First-principles data

An arsenic substitutional on tellurium (As_Te) (site 1 of 4) in Cd3STe2 [P1, triclinic] (substituted fraction x = 1/8) was studied in DFT-r2SCAN (remark: doubtful: the k-mesh, or the interpolation on it, may be too coarse), where its theoretical widest gap near the Fermi level equals 0.510 eV. Within DD-r2SCANH, a selenium substitutional on chlorine (Se_Cl) (next to 6 Cs) in Cs3Ag2Cl3Br2 [Fmmm, orthorhombic] (substituted fraction x = 1/9) (remark: doubtful: the run may have ended in a false, metastable or unconverged electronic or spin state) is found to have a theoretical widest gap near the Fermi level of 2.546 eV and a theoretical gap between filled and empty levels of 0.000 eV. monoclinic Cu2SiS3 [Cc, monoclinic] was studied in LAK, where its theoretical widest gap near the Fermi level equals 1.865 eV and its theoretical gap between filled and empty levels equals 1.865 eV. Experimentally, it has a band gap of 2.56 eV (powder). A phosphorus substitutional on sulfur (P_S) (site 3 of 6) in Hg2Zn2S3Te [Pm, monoclinic] (substituted fraction x = 1/12) was studied in DFT-HSE06, where its theoretical widest gap near the Fermi level equals 0.424 eV and its theoretical gap between filled and empty levels equals 0.000 eV. Within DD-r2SCANH, a tellurium substitutional on bromine (Te_Br) in CuH6N2Br [C2/c, monoclinic] (Te doping level: 25%) is found to have a theoretical widest gap near the Fermi level of 2.127 eV, a theoretical gap between filled and empty levels of 1.753 eV, a net spin moment of the cell of 1 μB and a largest spin moment on one atom of 0.262 μB. Within HISS, PtSbAs [P213, cubic] is found to have a theoretical widest gap near the Fermi level of 0.575 eV and a theoretical gap between filled and empty levels of 0.575 eV. An iridium substitutional on cobalt (Ir_Co) in Be4CoAl [F-43m, cubic] (substituted fraction x = 1/8) was studied in vdW-DF3-opt2, where its theoretical widest gap near the Fermi level equals 0.475 eV and its theoretical gap between filled and empty levels equals 0.475 eV. Within WC, an iodine substitutional on selenium (I_Se) (site 2 of 3) in La3AgSnSe7 [P63, hexagonal] (substituted fraction x = 1/14) (remark: doubtful: the moment doesn't fit the electron count, so bands are partly filled on this k-mesh) is found to have a theoretical widest gap near the Fermi level of 0.634 eV and a theoretical gap between filled and empty levels of 0.000 eV.